Simulation summary

PW91 gives the (010) surface plane of demicheleite-(I) (bismuth sulfide iodide) (8.3 Å film) an electron affinity of 4.0 eV. Experimentally, BiSI (Pnma) has an electron affinity of 4.3 eV (film, nanostructure, UPS ionisation energy minus optical gap). GGA-PBE predicts that Ba$_{2}$HfTaO$_{6}$ [#123] has a bulk modulus K of 168 GPa. GGA-PBEsol predicts that the monoclinic LiYO$_{2}$(010) surface (12.2 Å film) has a γ$_{surf}$ of 1.4 J m-2. GGA-PBE predicts that the Pd$_{3}$Zn(0001) surface [#194] (9.0 Å film) has a γ$_{surf}$ of 1.2 J m-2. GGA-PBE predicts that InGaPAs [R3m] has a unit-cell edge length a of 4.141 Å, a unit-cell edge length c of 20.28 Å, a ρ of 4.805 g/cm^3, a ⟨d$_{NN}$⟩ of 2.460 Å and a min. internuclear distance of 2.382 Å. r²SCAN+D4+SOC gives sulfur incorporated on the antimony sublattice (site 1 of 2) in In$_{3}$PSb$_{2}$ [#156] (1 in 8) a mean density of states in a window of roughly ±0.4 eV centred on E$_{F}$ of 0.122 states/eV per atom. GGA-PBEsol predicts that Sn3Si5Ge4 [P31m] has a formation energy per atom of 0.1 eV/atom. MACE-MPA-0 (machine-learned potential) predicts that Mn substituting for Cu in B2 CuPd [Pm-3m] (1 in 16) has a ΔE$_{sub}$ of -0.6 eV. GGA-PBE gives a neutral indium-on-tellurium antisite in In$_{2}$CTe [#160] (under -1% of biaxial strain in the (0001) plane (on the ordered crystal's own axes), 28-atom cell) an average outward displacement of the defect's nearest neighbors of -0.136 Å and a displacement d$_{max}$ of the most displaced host atom of 0.282 Å. GGA-PBEsol gives bcc Fe [Im-3m] a cell volume per atom of 11 Å3/atom. Experiment gives it a volume of 11.78 Å³/atom (298 K, diffraction). PBE+D3(BJ) predicts that antimony(III) sulfide [#12] has a cell volume per atom of 24 Å3/atom. In the lab, Sb2S3 (Pnma) shows a volume of 24.25 Å³/atom (diffraction). r²SCAN predicts that Rb$_{3}$As$_{5}$O$_{9}$ [#157] has a calculated width of the largest electronic gap close to E$_{F}$ of 3.573 eV and a calculated HOMO-LUMO gap of 3.573 eV.